Formula	Space group	System	Method	Result	observed
TiNi$_{3}$P$_{2}$	Pmn2$_{1}$	-	PBEsol, from the Fermi surface	mean plasma frequency 2.84 eV	-
RhF$_{3}$	R-3c	-	r2SCAN	volume 11.7 Å³ per atom	volume = 11.64 Å³/atom (diffraction)
Rb$_{6}$CdP	P3m1	-	r2SCAN	volume 63.5 Å³ per atom	-
rhombohedral double perovskite Ba$_{2}$BiTaO$_{6}$	-	start: r²SCAN	G0W0@r2SCAN	least direct gap by G0W0 from r2SCAN 4.02 eV; excess of the least direct gap over the band gap by G0W0 from r2SCAN 0.04 eV	Ba2BiTaO6 (R-3): band gap = 3.2 eV (film, 40 nm, optical absorption)
Ba$_{3}$Si$_{4}$	Immm	-	r2SCAN+rVV10	spin polarisation of the current, negative for the minority spin 0.0 %; root-mean-square Fermi velocity 3.79 10⁵ m/s; lowest plasma frequency of any direction 1.73 eV; resistivity times mean free path 28.0 10⁻¹⁶ Ω m²; resistivity times mean free path, along the best axis 15.3 10⁻¹⁶ Ω m²; resistivity times mean free path, along the worst axis 53.2 10⁻¹⁶ Ω m²	-
Sc2Ni2B2C3	I4/mmm	-	r2SCAN	volume 10.4 Å³ per atom	-
Mg$_{3}$Au$_{2}$Sn$_{3}$	Imm2	-	r2SCAN	magnetic moment 0.00 μB per atom	-
Li$_{2}$PdZn	F-43m	wavelength: 633, thickness: 10	PBE, from the optical spectrum	plasma energy of the free electrons 6.38 eV	-